Simulation summary

Crystal; Space group; measured; Functional; Formation energy [eV per atom]
CsGdCdSe₃; Cmcm, no. 63; -; rVV10; -1.38
spinel CoCr₂O₄; -; formation enthalpy -1432.2 kJ/mol (spinel, 298 K); DFT-r2SCAN; -2.13
A15 V₃Ir; -; -; r²SCAN+rVV10; -0.56
AlB2-type TiB₂; -; formation enthalpy -323.9 kJ/mol; SCAN; -1.10
monoclinic ZnAs₂; -; formation enthalpy -7.6 kcal/mol (298 K); DFT-PBE; -0.16
Nb₂CAs MAX phase; -; -; revPBE; -0.62
alpha-Mg₃Bi₂; -; formation enthalpy -30.3 kcal/mol (298 K); r²SCAN+rVV10, corrected for spin-orbit coupling; -0.28
SnF4; I4/mmm; formation enthalpy -1171 kJ/mol; optB88-vdW; -2.50
GdAg₂; I4/mmm, no. 139; -; DFT-r2SCAN; -0.25
hexagonal WC; -; formation enthalpy -38.1 kJ/mol (hexagonal, 298 K, error above 10%); rVV10; -0.06
α-KHF₂; I4/mcm, no. 140; formation enthalpy -219.98 kcal/mol (298 K); DFT-PBE; -2.28
NaYTe₄O₁₀; P4₂/nbc, no. 133; -; revTPSS; -1.61
cubic HgF₂; -; formation enthalpy -422.6 kJ/mol (cubic, 298 K); r²SCAN+D4; -1.64
LaAu₂Ge₂; I4/mmm, no. 139; -; rev-vdW-DF2; -0.62
GdAlO₃ perovskite; -; formation enthalpy -1785 kJ/mol, or -3.7001 eV/atom (perovskite, 298 K); vdW-DF3-opt2; -3.54
Cu2O(SO4); C2/m; formation enthalpy -917 kJ/mol, or -1.188 eV/atom (powder, 298.15 K, HCl solution calorimetry); BLYP; -0.90
scheelite-type HfGeO₄; -; -; MS2; -2.69
stibnite (Sb₂S₃); -; formation enthalpy -151.7 kJ/mol (298 K, EMF of concentration cells); PET-MAD (a learned potential that was trained on r²SCAN), at its own relaxed structure and not DFT's; -0.29
RbCuZrS₃; Cmcm, no. 63; -; vdW-DF3-opt2; -1.38
mohite (Cu₂SnS₃); -; formation enthalpy -264 kJ/mol (from its formation enthalpy from sulphides); MS2; -0.27
ZrS3; P21/m; formation enthalpy -619.8 kJ/mol (powder, assessed value from Chemical Thermodynamics of Zirconium); optB88-vdW; -1.35
HoPt2; Fd-3m; -; RPBE; -1.09
KAg₂SbS₄; I4̄2m, no. 121; -; r²SCAN+D4; -0.48
Na2CdSnS4; C2; -; SCAN; -0.93